First-principles data

According to r²SCAN+D4, IrSb2 (space group P-1) has a net moment of 0.00 μB per atom.
According to r2SCAN, GaTiTaO6 (space group P42nm) has a net moment of 0.00 μB per atom.
At the r2SCAN level, BaPdGe2 (space group Pmmn) shows a net moment of 0.00 μB per atom.
At the r2SCAN level, Ca12Be17O29 (space group F-43m) shows a net moment of 0.00 μB per atom.
At the r2SCAN level, α-Bi2O2(SeO3) shows a net moment of 0.00 μB per atom.
At the r2SCAN level, CaCuSi2 (space group Cmcm) shows a net moment of 0.00 μB per atom.
According to r2SCAN, Mn5Co6Al (space group Cmmm) has a net moment of 1.67 μB per atom.
According to r2SCAN, KAu3Sn3 (space group Pmmn) has a net moment of 0.00 μB per atom.
At the r2SCAN level, mercury(II) arsenate (space group R-3m) shows a net moment of 0.00 μB per atom.
At the r2SCAN level, Sc2HfO5 (space group Pnma) shows a net moment of 0.00 μB per atom.
According to r2SCAN, calcium metavanadate (space group Pbcn) has a net moment of 0.00 μB per atom.
According to r2SCAN, KAuO2 (space group Pmmm) has a net moment of 0.00 μB per atom.
According to r2SCAN, BaIn2Ge2 (space group P-3m1) has a net moment of 0.00 μB per atom.
According to r2SCAN, Ca3GeN (space group Pm-3m) (remark: the magnetic order is undecided) has a net moment of 0.11 μB per atom.
At the r2SCAN level, AgAuS2 (space group C2/m) shows a net moment of 0.00 μB per atom.
According to r²SCAN+U, Li6Ni9FeO20 (space group P-1) has a net moment of 0.00 μB per atom.
According to r2SCAN, Fe3Pt4Ga (space group Pmmm) has a net moment of 1.35 μB per atom.
In the lab, GdMnSi (P4/nmm) shows a saturation moment per atom of 1.667 μB (magnetisation). According to r²SCAN+rVV10, GdMnSi (space group P4/nmm) (remark: the magnetic order is undecided) has a net moment of 2.62 μB per atom.
According to r2SCAN, Pd5BiAs (space group P4/mmm) has a net moment of 0.00 μB per atom.
At the r²SCAN+U level, Cr2O3(PO4) (space group P21) shows a net moment of 0.30 μB per atom.
According to r²SCAN+rVV10, Ti3Mo2 (space group I4/mmm) (remark: the magnetic order is undecided) has a net moment of 0.12 μB per atom.
At the r²SCAN+rVV10 level, HgSbP (space group P3m1) shows a net moment of 0.00 μB per atom.
At the r2SCAN level, NaCl-type strontium oxide shows a net moment of 0.00 μB per atom.
At the r²SCAN+rVV10 level, MgPdZn2 (space group I4/mmm) shows a net moment of 0.00 μB per atom.
According to r²SCAN0, Ruddlesden-Popper SrSm2Al2O7 (remark: 4f moments left out) has a net moment of 0.00 μB per atom.
According to HSE06, ordered Mg0.2Zn0.8Te (space group I-4) has a net moment of 0.00 μB per atom.
According to r²SCAN+U, NiCoV4O12 (space group P1) (remark: the magnetic order is undecided) has a net moment of 0.28 μB per atom.
According to r2SCAN, orthorhombic barium metaniobate (space group C2221) has a net moment of 0.00 μB per atom.
According to HSE06, Ag2InBS4 (space group I-4) has a net moment of 0.00 μB per atom.
According to r2SCAN, Li2Ti4O9 (space group P-3c1) has a net moment of 0.00 μB per atom.
According to r2SCAN, ErBiO3 (space group R3c) (remark: 4f moments left out) has a net moment of 0.00 μB per atom.
According to r2SCAN, Mg3Ta2O8 (space group I41/a) has a net moment of 0.00 μB per atom.